Simulation summary

Within PBE+D3(BJ), rock-salt calcium selenide (space group Fm-3m, #225) (+3.38% shear deformation between [001] and [110]) is found to have a calculated smallest direct gap of 2.854 eV. When unstrained CaSe (Fm-3m) is measured, the smallest direct gap is 4.9 eV.

Within r2SCAN meta-GGA, NaScZr2O6 (space group Amm2, #38) is found to have a calculated smallest direct gap of 4.183 eV.

HfSSe (space group P-3m1) (at 8 GPa) was studied in PBE+D3(BJ), where its lowest optical phonon at the zone centre (negative if imaginary) equals 44.55 cm⁻¹.

Within PBEsol+D3, Cs2SnI6 (space group Fm-3m) is found to have a volume of 40.8 Å³/atom. When Cs2SnI6 (Fm-3m) is measured, the volume is 43.67 Å³/atom (293 K, diffraction).

Within DFT (PBEsol), YHfZr3AlN2 (space group P3m1, #156) is found to have a formation energy of -1.06 eV/atom.

LuNi5 (space group P6/mmm, #191) (uniaxially strained by +2% along [1-100]) was studied in DFT (PBE), where its lattice constant a equals 4.904 Å, its lattice constant c equals 3.942 Å, its density equals 9.607 g/cm³, its mean distance to the nearest neighbour equals 2.478 Å, its shortest distance from Lu to its first shell of neighbours equals 2.797 Å and its longest distance from Lu to its first shell of neighbours equals 3.146 Å. Measurements on unstrained LuNi5 (P6/mmm) find a = 4.834, c = 3.969 Å (diffraction).

Within SCAN, AlGaNP (space group Pc) is found to have a density of states within about 0.4 eV of the Fermi level of 0.052 states/eV per atom.

Within DFT (PBE), HfNb3O8 (space group Immm) is found to have a volume of 12.2 Å³/atom.

Within DFT (PBE), Cs5RbBr6 (space group P2/m, #10) (same cell size and shape as Cs5RbI6) is found to have a calculated band gap of 3.62 eV.

Within r2SCAN meta-GGA, TaWC2 (space group P4/mmm, #123) is found to have a density of states within about 0.2 eV of the Fermi level of 0.387 states/eV per atom and a mean Fermi velocity of 8.600 10⁵ m/s.

TaNbNi6 (space group Pmm2, #25) (+0.75% (100) biaxial strain) was studied in SevenNet-l3i5 (machine-learned potential), where its volume equals 12.4 Å³/atom.

ZrTiH2 (space group Pmmm, #47) was studied in RPBE, where its bulk modulus equals 113 GPa.

Within r2SCAN meta-GGA, AuCu3Sn4 (space group Pmma) is found to have a calculated band gap of 0.00 eV.

Sc4In3N7 (space group R-3m, #166) (ordered R-3m structure with 43% unlike-atom pairs) was studied in vdW-DF, where its energy relative to the R-3m order with 29% unlike pairs equals 7.122 meV/atom.

Within DFT (PBE), IrCo3Si4 (space group R3, #146) is found to have a volume of 11.6 Å³/atom.

Within PET-OMat-S (machine-learned potential), In3Al2As3P2 (space group R3m) is found to have a volume of 25.8 Å³/atom.

Cs2Pt3S2Se2 (space group Fmm2, #42) was studied in LAK, where its hole mass (harmonic mean over directions) equals 0.992 m_e.

LuAlTa2O8 (space group P2) was studied in SevenNet-l3i5 (machine-learned potential), where its lowest optical phonon at the zone centre (negative if imaginary) equals 94.26 cm⁻¹.

Within MACE-MPA-0 (machine-learned potential), Ge2V3C3Sn2 (space group P3m1, #156) is found to have a formation energy of 0.51 eV/atom.

BaSrTi2O6 (BST50) (space group P4mm, #99) was studied in DFT-LDA (remark: doubtful: it includes the strain energy of another functional's geometry), where its formation energy equals -3.54 eV/atom.

W3MoSSe7 (space group P3m1, #156) (+2% (0001) biaxial strain) was studied in rev-vdW-DF2, where its lattice constant a equals 3.350 Å, its lattice constant c equals 25.76 Å, its density equals 8.173 g/cm³, its mean distance to the nearest neighbour equals 2.537 Å, its shortest distance from S to its first shell of neighbours equals 2.450 Å and its longest distance from S to its first shell of neighbours equals 2.450 Å.

Within DFT-LDA, HfTi2N3 (space group I4/mmm) (+0.75% biaxial strain in the (001) plane) is found to have a density of states within about 0.2 eV of the Fermi level of 0.389 states/eV per atom.

Within SCAN, La5Bi3 (space group P63/mcm, #193) (remark: doubtful: it includes the strain energy of another functional's geometry) is found to have a formation energy of -0.98 eV/atom.

K2CaH2Br2 (space group P4/mmm, #123) was studied in r²SCAN+D3(BJ), where its electron effective mass equals 0.82 m_e.

Within DFT-LDA, LiNa2CuTe2 (space group P-6m2, #187) is found to have a calculated band gap of 0.90 eV.

Li2TaVO6 (space group R3, #146) was studied in MACE-MPA-0 (machine-learned potential) (remark: without LO-TO splitting), where its highest zone-center phonon equals 867 cm-1.

Within SevenNet-l3i5 (machine-learned potential), Hf2Ag (space group Cmmm, #65) is found to have a shear modulus (Hill average) of 22.53 GPa, a Young's modulus (Hill average) of 63.00 GPa, a highest zone-centre vibration of the computed cell of 116.8 cm⁻¹, an energy relative to the I4/mmm order of 196.8 meV/atom, a Poisson's ratio (Hill average) of 0.398 and a longitudinal speed of sound in a polycrystal of 3.256 km/s.

β-copper(I) bromide (space group P63mc, #186) was studied in r²SCAN0, where its calculated band gap equals 3.12 eV. In the lab, CuBr (cubic, F-43m) shows a band gap of 2.94 eV (300 K, direct).

InBPAs (space group P3m1) (+0.8% biaxial strain in the (10-10) plane) was studied in DFT (PBEsol), where its lattice constant c equals 6.444 Å, its density equals 4.988 g/cm³, its mean distance to the nearest neighbour equals 2.151 Å, its shortest distance from In to its first shell of neighbours equals 2.456 Å, its longest distance from In to its first shell of neighbours equals 2.627 Å and its strain normal to the (10-10) plane equals -0.553 %.

Cs2BrCl (space group P4/mmm) was studied in PET-MAD-S 1.6 (machine-learned potential), where its formation energy equals -2.19 eV/atom.

zinc-blende indium phosphide (space group F-43m, #216) (-1% (001) biaxial strain) was studied in GLLB-SC, where its calculated smallest direct gap equals 1.192 eV. Experiment gives unstrained InP (F-43m) a band gap of 1.35 eV (300 K).

Within DFT (PBE), Cu6MgO4 (space group P63mc, #186) (remark: doubtful) is found to have a density of states within about 0.4 eV of the Fermi level of 0.204 states/eV per atom.